Computed values

With r²SCAN+rVV10, we obtain for W4Se5Te3 (P3m1) (+2% uniaxial strain along [1-100]) a lowest optical phonon at the zone centre (negative if imaginary) of 14.06 cm⁻¹.
Experimentally, WSe2 (P63/mmc) has a thermal conductivity of 2.45 W/(m K) (along c, 295 K, time-domain thermoreflectance) and a thermal conductivity of 40 W/(m K) (in the basal plane, 295 K, time-domain thermoreflectance). Calculations on 2H-tungsten diselenide (P6$_{3}$/mmc) with r²SCAN+D3(BJ) yield a lowest optical phonon at the zone centre (negative if imaginary) of 22.66 cm⁻¹, a mean lattice thermal conductivity at 300 K of 39.51 W/(m K), a lattice thermal conductivity across the c axis at 300 K of 57.81 W/(m K), a lattice thermal conductivity along the c axis at 300 K of 2.905 W/(m K) and a mean lattice thermal conductivity at 300 K with a single isotope of each element of 42.59 W/(m K).
With HSE06, we obtain for Al1 As2 In5 P4 (P3m1) (+2.4% biaxial strain parallel to (0001), zero out-of-plane strain) a lowest optical phonon at the zone centre (negative if imaginary) of 34.85 cm⁻¹.
Calculations on SrMgPdZn (R3m) with MACE-MPA-0 (machine-learned potential) yield a lowest optical phonon at the zone centre (negative if imaginary) of 67.47 cm⁻¹.
With optB88-vdW, we obtain for SrPdAs (P63/mmc) (on the lattice of SrPdP) a lowest optical phonon at the zone centre (negative if imaginary) of 54.94 cm⁻¹.
Calculations on Hf2 Se4 Sn1 Te2 (P3m1) with r²SCAN+rVV10 yield a lowest optical phonon at the zone centre (negative if imaginary) of 15.33 cm⁻¹.
In the lab, unstrained Sb2O5 (C2/c) shows a refractive index of 2 (at 589 nm). Calculations on Sb2O5 (Fdd2) (+1% biaxial strain in the (001) plane) with PBEsol yield a lowest optical phonon at the zone centre (negative if imaginary) of 90.89 cm⁻¹, a mean electronic relative permittivity of 4.648 and a long-wavelength refractive index (mean over directions) of 2.156.
With PBEsol, we obtain for Ba2SeH2 (I4/mmm) (-1% biaxial strain in the (100) plane) a lowest optical phonon at the zone centre (negative if imaginary) of 74.61 cm⁻¹.
With PBEsol, we obtain for Ca1 La2 O6 Sn1 (R3) a lowest optical phonon at the zone centre (negative if imaginary) of 102.1 cm⁻¹, a mean electronic relative permittivity of 4.501, a long-wavelength refractive index (mean over directions) of 2.122 and a birefringence (extraordinary less ordinary index) of -0.071.
With PBEsol+D3(BJ), we obtain for Be1 S2 Zn1 (P$\bar{4}$m2) a lowest optical phonon at the zone centre (negative if imaginary) of 140.9 cm⁻¹, a mean electronic relative permittivity of 5.771, a long-wavelength refractive index (mean over directions) of 2.402 and a birefringence (extraordinary less ordinary index) of 0.026.
Calculations on Te4Sb3AsBr4 (Cm) (on the lattice of Te4Sb3AsI4) with HSE06+D3(BJ) yield a lowest optical phonon at the zone centre (negative if imaginary) of 30.94 cm⁻¹.
Calculations on F3 Rb1 Ta1 (Pm$\bar{3}$m) (-1.5% (001) biaxial strain) with PET-OMAD-S (machine-learned potential) yield a lowest optical phonon at the zone centre (negative if imaginary) of 76.11 cm⁻¹.